According to DFT (PBEsol), MgScGaO₄ [R3m, No. 160] (+3% biaxial strain in the (0001) plane, other dimensions held) has a m_h* (harmonic average over directions) of 1.492 m_0, an energy relative to the unstrained structure of 22.61 meV per atom and an average in-plane normal stress (+ tensile, − compressive) of 10.27 GPa.
According to DFT (r2SCAN), ScTlSe₂ [R3̄m, No. 166] (-2.4% uniaxial strain along [0001]) has a calculated VBM–CBM gap of 0.8 eV.
According to DFT (PBEsol), spinel CuCr₂S₄ (at 1.5 GPa) has a magnetic moment per atom of 0.7 μB/atom. In experiments on CuCr2S4 (thiospinel, Fd-3m) at ambient pressure, the saturation moment per atom is 0.7143 μB.
At the TPSS level, Al₃NPSb [P3m1, No. 156] (+1.5% uniaxial strain along [11-20]) shows a calculated VBM–CBM gap of 0.0 eV.